| Formula | Symmetry | Case | Theory | Remark | Result | experiment |
|---|---|---|---|---|---|---|
| CuNiScMg | F-43m | - | r2SCAN | - | lattice constant a 6.257 Å | - |
| NiNaSO₄F | C2/c | Li-on-Na substitution (Li(Na)), site fraction 1/4 | r2SCAN | not the ground state | lattice constant a 6.566 Å; lattice constant b 8.422 Å; lattice constant c 7.080 Å; mean distance from the doped site to its 5 nearest neighbours 2.263 Å; change in volume per atom -1.428 % | - |
| MoNb₂Si₂ | P4/mbm | Cr-on-Mo substitution (Cr(Mo)), site fraction 1/6 | r2SCAN | - | lattice constant a 6.578 Å; lattice constant c 3.532 Å; mean distance from the doped site to its 4 nearest neighbours 2.558 Å; change in volume per atom -0.244 % | - |
| Y₂GeO₅ | C2/c | Co-on-Ge substitution (Co(Ge)), site fraction 1/4 | r2SCAN | - | lattice constant a 14.90 Å; lattice constant b 6.814 Å; lattice constant c 10.43 Å; mean distance from the doped site to its 4 nearest neighbours 1.783 Å; change in volume per atom -0.678 % | - |
| PtRh₂Mg | P4/mmm | Pd-on-Rh substitution (Pd(Rh)), site fraction 1/16 | r2SCAN | - | lattice constant a 3.873 Å; lattice constant c 3.880 Å; mean distance from the doped site to its 12 nearest neighbours 2.754 Å; change in volume per atom 0.258 % | - |
| CuAsTe₃ | P2₁ | Bi-on-As substitution (Bi(As)), site fraction 1/8 | r2SCAN | - | lattice constant a 4.269 Å; lattice constant b 7.166 Å; lattice constant c 9.751 Å; mean distance from the doped site to its 6 nearest neighbours 3.161 Å; change in volume per atom 2.550 % | - |
| Zr₂MgN₃ | Pnma | - | r2SCAN | - | lattice constant a 6.403 Å; lattice constant b 4.520 Å; lattice constant c 9.594 Å; density 5.951 g/cm³; mean distance to the nearest neighbour 2.239 Å; shortest distance between two atoms 2.230 Å | - |
| Al₂Cu₂NiIrTi₂ | P-4m2 | Zn-on-Cu substitution (Zn(Cu)) (site 1 of 2), site fraction 1/8 | r2SCAN | - | lattice constant a 4.234 Å; lattice constant c 6.019 Å; mean distance from the doped site to its 8 nearest neighbours 2.600 Å; change in volume per atom 0.478 % | - |
| Ba3LaTe4 | Cmmm | Ca substituting for Ba (site 1 of 2), 1 in 12 | r2SCAN | - | lattice constant a 9.735 Å; lattice constant b 13.72 Å; lattice constant c 4.830 Å; mean distance from the doped site to its 6 nearest neighbours 3.408 Å; change in volume per atom -1.445 % | - |
| ZnNiCu₂Te₄ | I-42m | Li-on-Cu substitution (Li(Cu)), site fraction 1/8 | r2SCAN | - | lattice constant a 5.882 Å; lattice constant c 11.81 Å; mean distance from the doped site to its 4 nearest neighbours 2.680 Å; change in volume per atom 1.094 % | - |
| CeRuSn | C2/m | - | r2SCAN | - | lattice constant a 11.83 Å; lattice constant b 4.827 Å; lattice constant c 5.002 Å; density 8.706 g/cm³; mean distance to the nearest neighbour 2.412 Å; β of the conventional cell 106.0 ° | a = 11.565, b = 4.753, c = 10.23 Å (monoclinic, doubled CeCoAl-type superstructure, single crystal, 297 K, single-crystal X-ray diffraction, on the paper's own axes) |
| Ni₃Pt₂Fe₃ | P4mm | Ru-on-Fe substitution (Ru(Fe)) (next to 6 Fe, 2 Ni and 4 Pt), site fraction 1/12 | PBEsol | - | lattice constant a 3.629 Å; lattice constant c 7.360 Å; mean distance from the doped site to its 12 nearest neighbours 2.606 Å; change in volume per atom 0.500 % | - |
| Ag₄TeO₄S | P2₁3 | Si-on-S substitution (Si(S)), site fraction 1/4 | r2SCAN | - | lattice constant a 8.727 Å; mean distance from the doped site to its 4 nearest neighbours 1.638 Å; change in volume per atom -0.573 % | - |
| HfSrO₃ | R-3 | - | r2SCAN | - | lattice constant a 5.634 Å; lattice constant c 16.09 Å | - |
| ZrTiSe3Te | Pm | As substituting for Te (next to 2 Ti and 1 Zr), 1 in 4 | r2SCAN+D3(BJ) | - | lattice constant a 6.402 Å; lattice constant b 3.694 Å; lattice constant c 12.42 Å; mean distance from the doped site to its 3 nearest neighbours 2.595 Å; change in volume per atom -2.038 % | - |
| MoW₃SSe₇ | Pm | Bi-on-Se substitution (Bi(Se)) (site 6 of 7), site fraction 1/14 | r2SCAN+rVV10 | - | lattice constant a 5.696 Å; lattice constant b 3.297 Å; lattice constant c 13.29 Å; mean distance from the doped site to its 3 nearest neighbours 2.860 Å; change in volume per atom 2.156 % | - |
| SnTi₂N | P6₃/mmc | - | r2SCAN | - | lattice constant a 3.157 Å; lattice constant c 13.41 Å; density 6.558 g/cm³; mean distance to the nearest neighbour 2.312 Å; shortest distance between two atoms 2.104 Å | - |
| wurtzite InP | P63mc | Ru substituting for In, 1 in 24 | r2SCAN | - | lattice constant a 4.144 Å; lattice constant c 6.839 Å; mean distance from the doped site to its 4 nearest neighbours 2.285 Å; change in volume per atom -1.257 % | - |
| Nb₃Ti₁₃ | Amm2 | - | r2SCAN | - | lattice constant a 6.530 Å; lattice constant b 8.880 Å; lattice constant c 9.618 Å | - |
| RhYH₆ | R-3m | Sr-on-Y substitution (Sr(Y)), site fraction 1/8 | r2SCAN | - | lattice constant a 4.450 Å; lattice constant c 11.70 Å; mean distance from the doped site to its 12 nearest neighbours 2.551 Å; change in volume per atom 1.755 % | - |
| ZnNiIrBa | R3m | Ga-on-Zn substitution (Ga(Zn)), site fraction 1/8 | r2SCAN | - | lattice constant a 4.278 Å; lattice constant c 16.58 Å; mean distance from the doped site to its 6 nearest neighbours 2.532 Å; change in volume per atom 0.332 % | - |
| Sn₅Ge₅Si₆ | P3m1 | - | r2SCAN | - | lattice constant a 4.128 Å; lattice constant c 27.45 Å | - |
| Pt₂YB | P3₂12 | Ni-on-Pt substitution (Ni(Pt)), site fraction 1/18 | r2SCAN | - | lattice constant a 5.316 Å; lattice constant c 7.914 Å; mean distance from the doped site to its 2 nearest neighbours 1.970 Å; change in volume per atom -0.909 % | - |
| HfMnF₆ | R-3 | - | r2SCAN | - | lattice constant a 5.585 Å; lattice constant c 14.28 Å; density 4.488 g/cm³; mean distance to the nearest neighbour 2.016 Å; shortest distance between two atoms 2.003 Å | c = 14.11 Å (LiSbF6 type, low-temperature form, at or below 185 K); HfMnF6 (Fm-3m): density = 4.25 g/cm³ (X-ray density, X-ray powder diffraction) |
| Sr2HfZrSb4 | P2/m | - | r2SCAN | - | lattice constant a 7.443 Å; lattice constant b 4.296 Å; lattice constant c 7.970 Å; density 6.391 g/cm³; mean distance to the nearest neighbour 3.037 Å; mean distance from Sr to its 6 nearest neighbours 3.301 Å | - |
| YbCuAl2 | C2/m | Hf substituting for Yb (20-fold site), 1 in 9 | r2SCAN | - | lattice constant a 9.323 Å; lattice constant b 5.385 Å; lattice constant c 8.906 Å; mean distance from the doped site to its 20 nearest neighbours 3.257 Å; change in volume per atom -1.472 % | - |
| Ga₂In₄Te₃Se₃ | P3m1 | P-on-Te substitution (P(Te)) (site 3 of 3), site fraction 1/9 | r2SCAN+D3(BJ) | - | lattice constant a 4.087 Å; lattice constant c 25.08 Å; mean distance from the doped site to its 3 nearest neighbours 2.486 Å; change in volume per atom -2.038 % | - |
| Zn₂PN₃ | Cm | - | r2SCAN | - | lattice constant a 5.449 Å; lattice constant b 9.335 Å; lattice constant c 4.927 Å | - |
| Al₂Cu₂PtRhTi₂ | P-4m2 | Ag-on-Pt substitution (Ag(Pt)), site fraction 1/4 | r2SCAN | - | lattice constant a 4.301 Å; lattice constant c 6.111 Å; mean distance from the doped site to its 8 nearest neighbours 2.686 Å; change in volume per atom 0.566 % | - |
| La2Pt3AgGe4 | P-4m2 | - | r2SCAN | - | lattice constant a 4.416 Å; lattice constant c 10.15 Å | - |
| Sm2MnNiO6 | P21/c | - | PBEsol | - | lattice constant a 5.320 Å; lattice constant b 5.373 Å; lattice constant c 9.236 Å | a = 5.356, b = 5.539, c = 7.617 Å (monoclinic double perovskite, 300 K, powder XRD Rietveld, on the paper's own axes) |
| SnGe₂Si₅ | I-42m | - | HSE06 | - | lattice constant a 7.965 Å; lattice constant b 7.965 Å; lattice constant c 11.23 Å; density 3.771 g/cm³; mean distance to the nearest neighbour 2.395 Å; mean distance from Sn to its 4 nearest neighbours 2.563 Å | - |